First-principles data

Formula  Symmetry  System  Method  Remark  Result  experiment
C15 CsBi2  -  -  DFT-r2SCAN  -  shear modulus 11 GPa; Young's modulus 29 GPa  -
yttrium cobalt silicide (YCo9Si4)  #140  -  DFT-r2SCAN  the magnetic order is undecided  magnetic moment 0.7 μB per atom  net moment 0.114 μB/atom (roughly, at 2 K, from an Arrott plot of magnetisation, on a polycrystal)
boron nitride (BN)  #160  -  vdW-DF-cx  -  formation energy -1.3 eV per atom  BN (phase not stated): formation enthalpy -254.4 kJ/mol (298 K)
tantalum dinitride (TaN2)  #12  -  DFT-r2SCAN  -  density 11.47 g/cm³; cohesive energy 6.81 eV/atom; states at Fermi level 0.009 per eV per atom  -
potassium hexaiodorhenate (K2ReI6)  #14  -  DFT-PBE  -  density 4.45 g/cm³; energy above competing phases 51 meV/atom; cohesive energy 2.59 eV/atom  -
Na-Au-Al compound Na2Au3Al  #166  -  DFT-r2SCAN  -  volume 19 Å³ per atom  -
NaYbTeBr  #123  -  r²SCAN+rVV10  -  magnetic moment 0.0 μB per atom  -
orthorhombic barium carbonate  #62  -  DFT-HSE06  -  volume 15 Å³ per atom  volume 15.23 Å³/atom (298 K, diffraction)
potassium strontium beryllium fluoride (K2SrBe2F8)  #166  -  DFT-r2SCAN  -  volume 13 Å³ per atom  -
gallium chromium selenide (GaCrSe3)  #164  -  r²SCAN+rVV10  -  volume 23 Å³ per atom  GaCrSe3 (Pnma): volume 23.41 Å³/atom (diffraction)
Na3(BF4)I2  #113  -  DFT-PBE  -  density 3.05 g/cm³; energy above competing phases 20 meV/atom; cohesive energy 3.94 eV/atom  -
lanthanum platinum silicide (La2PtSi3)  #20  -  the RPA on formation and cohesion (on PBEsol's orbitals)  -  formation energy by the RPA -0.99 eV per atom  -
mercury platinum iodide (HgPt2I6)  #14  -  r²SCAN+rVV10  -  calculated band gap 1.6 eV  -
RaPbSe2  Fm-3m  -  DFT-HSE06  -  calculated band gap 1.4 eV  -
tellurium dioxide (TeO2)  #152  -  DFT-r2SCAN  -  formation energy -1.1 eV per atom  TeO2 (P41212): formation enthalpy -322.6 kJ/mol (298 K)
Sr3Ga2O5(OH)2  #12  treated as non-magnetic  r²SCAN+rVV10  -  density 5.26 g/cm³; cohesive energy 4.99 eV/atom  -
Mg-Pd-Pt-Cu compound Mg3Pd4Pt2Cu3  #115  -  DFT-r2SCAN  -  bulk modulus 147 GPa  -
aluminum phosphate (AlPO4)  #12  -  r²SCAN+rVV10  -  density 2.36 g/cm³; cohesive energy 5.97 eV/atom  AlPO4 (phase not stated): density 2.56 g/cm³ (296 K)
calcium perrhenate (CaRe2O8)  #164  -  optB86b-vdW  -  formation energy -2.1 eV per atom  -
lead selenide (PbSe)  #88  -  r²SCAN+rVV10  -  magnetic moment 0.0 μB per atom  -
Lu2HgTe4  P-3m1  -  r²SCAN+rVV10  -  magnetic moment 0.0 μB per atom  -
potassium lutetium vanadium oxide (K6Lu5VO12)  #164  -  r²SCAN+U  -  formation energy -2.9 eV per atom  -
Sr2MnCd2As2O2  #139  -  DFT-r2SCAN  -  largest atomic moment 4.01 μB; magnetisation 0.00 T; lead of parallel spins over the best other order -27 meV per magnetic atom  -
magnesium cadmium tungsten oxide (MgCd2WO6)  #146  -  r²SCANh  -  magnetic moment 0.0 μB per atom  -
CrPSe3  C2/m  -  DFT-r2SCAN  -  volume 24 Å³ per atom  -
tantalum oxynitride (TaON)  #29  treated as non-magnetic  DFT-PBE  -  formation energy -1.8 eV per atom  -
α-Hg3S2Cl2  -  -  r²SCAN+rVV10  -  density 6.85 g/cm³; energy above competing phases -62 meV/atom; cohesive energy 2.13 eV/atom  density 6.89 g/cm³ (corderoite (α), cubic)
ordered Hf0.5Zr0.5CuP  #164  -  DFT-r2SCAN  -  density 8.50 g/cm³; cohesive energy 5.30 eV/atom; states at Fermi level 0.21 per eV per atom  -
magnesium tantalum sulfide (MgTa2S4)  #12  -  DFT-r2SCAN  -  shear modulus 54 GPa; Young's modulus 135 GPa  -
Hf3InN  Pm-3m  -  DFT-PBE  -  density 12.30 g/cm³; cohesive energy 6.06 eV/atom; states at Fermi level 0.60 per eV per atom  -
Ti-Pt compound TiPt  #63  -  DFT-PBE  -  bulk modulus 183 GPa  -
BeAl2TiO6  P-1  -  DFT-HSE06  -  calculated band gap 4.8 eV  -